CrPd7Si in P4/nmm | r²SCAN | cell volume per atom 15 Å³ per atom
YC6Te in P3m1 | r2SCAN+rVV10 | cell volume per atom 15 Å³ per atom
cubic LiI | r²SCAN | cell volume per atom 27 Å³ per atom; vs measured: volume 27.00 Å³/atom (diffraction)
U2O5 in Cmcm | r2SCAN+U | cell volume per atom 13 Å³ per atom; vs measured: U2O5 (Pnma): volume 16.04 Å³/atom (diffraction)
Ru2SiTe4 in Fd-3m | r²SCAN | cell volume per atom 25 Å³ per atom
Li2Mo5Ga in P4/mmm | PBE | cell volume per atom 15 Å³ per atom
TlLuOS in P-3m1 | r2SCAN+rVV10 | cell volume per atom 21 Å³ per atom
AcZnGe in P-6m2 | r2SCAN+rVV10 | cell volume per atom 25 Å³ per atom
Th3C2S2 in R-3m | r2SCAN+rVV10 | cell volume per atom 23 Å³ per atom
RbScTiO4 in I-4 | r²SCAN | cell volume per atom 21 Å³ per atom
KAlO2 in Cmce | r²SCAN | cell volume per atom 15 Å³ per atom; vs measured: KAlO2 (Pbca): volume 14.35 Å³/atom (300 K, diffraction)
Na2Gd2MgS5 in Cmcm | PBE | cell volume per atom 24 Å³ per atom
NaTlGa2S4 in P4/mcc | r2SCAN+rVV10 | cell volume per atom 22 Å³ per atom
cubic antiperovskite Na3HTe | HSE06 | cell volume per atom 21 Å³ per atom
CsBe2(BO3)F2 in R32 | r2SCAN+rVV10 | cell volume per atom 13 Å³ per atom; vs measured: volume 13.58 Å³/atom (293 K, diffraction)
LiCrCl2F in Pmmm | r2SCAN+U | cell volume per atom 17 Å³ per atom
CuHgSeI in Pmma | HSE06+D3 | cell volume per atom 27 Å³ per atom
CsNbBr3 in P6_3/mmc | r²SCAN | cell volume per atom 33 Å³ per atom
(CNCl)4(CCl4) in I-4 | r2SCAN+D4 | cell volume per atom 23 Å³ per atom
CsMoCl6 in R-3m | r²SCAN | cell volume per atom 30 Å³ per atom
CsLiMgI4 in I222 | r2SCAN+rVV10 | cell volume per atom 43 Å³ per atom
Ba2CuAlS4 in Fddd | HSE06 | cell volume per atom 25 Å³ per atom
SnP2Se6 in R3 | optB86b-vdW | cell volume per atom 26 Å³ per atom
La3HgN in Pm-3m | r²SCAN | cell volume per atom 27 Å³ per atom